Computed values

Compound  Space group  System  Method  Result  lab value
BiAuLa  R-3m  -  r2SCAN+rVV10  Au quadrupolar coupling constant C_Q (absolute value) 28.4 MHz; highest zero-field quadrupole resonance frequency of the Au nuclei 14.2 MHz  -
LiAlB14  Imma  at 600 K  r2SCAN  lattice thermal conductivity along the a axis within a single 100 nm grain 4.1 W/m-K; b-axis lattice thermal conductivity of a single 100 nm grain 2.2 W/m-K; lattice thermal conductivity along the c axis within a single 100 nm grain 3.5 W/m-K  -
Rh5Ta4  I4/mmm  -  r2SCAN  lowest bulk plasmon energy 23.25 eV; hyperbolic spectral bandwidth Δ(ħω) 0.00 eV  -
IrZnSr3O6  C2/c  -  r2SCAN shifted to the HSE06 gap  linear absorption coefficient (direct transitions, 589 nm) 30 per μm  -
NbLi4KO5  P-1  W_{Nb}, under the most favorable growth conditions for the defect  r2SCAN with HSE06 band edges  ΔE_f(q = +1) with the Fermi energy at the VBM -3.32 eV; ΔE_f(q = 0) with the Fermi energy at the VBM 0.85 eV; ΔE_f(q = -1) with the Fermi energy at the VBM 5.92 eV  -
InTi2Zr2  I4/mmm  -  r2SCAN  number of electrons outside the atoms per formula unit 0.13  -
Zr3Mn2Ag  P4/mmm  -  r2SCAN+SOC  orbital magnetic moment of manganese with spins along c -0.005 μ_B; μ_orb of Mn (spins ∥ a) -0.001 μ_B  -
Nb3CuO8  P2_1/c  geometry: r2SCAN  G₀W₀@r2SCAN  computed min. direct gap 1.29 eV  smallest direct gap = 1.45 eV (powder, optical absorption edge)
AuS3O9F3  P2_1/c  -  r2SCAN+rVV10  V_zz(Au) -13.3 ×10²¹ V/m²; EFG asymmetry parameter η at the Au site 0.17; Au quadrupolar coupling constant C_Q (absolute value) 176 MHz; highest zero-field quadrupole resonance frequency of the Au nuclei 88.3 MHz  -
CsHgI2F  P21/m  -  r2SCAN+rVV10  V_zz(Hg) -34.1 ×10²¹ V/m²; EFG asymmetry parameter η at the Hg site 0.13  -
OsLu2Ba3O9  P-3m1  -  r2SCAN  Os quadrupolar coupling constant C_Q (absolute value) 74.0 MHz; highest zero-field quadrupole resonance frequency of the Os nuclei 37.0 MHz  -
BiIn2IrLa  P4/mmm  -  r2SCAN+rVV10  V_zz(La) -0.11 ×10²¹ V/m²; La quadrupolar coupling constant C_Q (absolute value) 0.559 MHz; highest zero-field quadrupole resonance frequency of the La nuclei 0.120 MHz; V_zz(Ir) 60.9 ×10²¹ V/m²; EFG asymmetry parameter η at the Ir site 0.00  -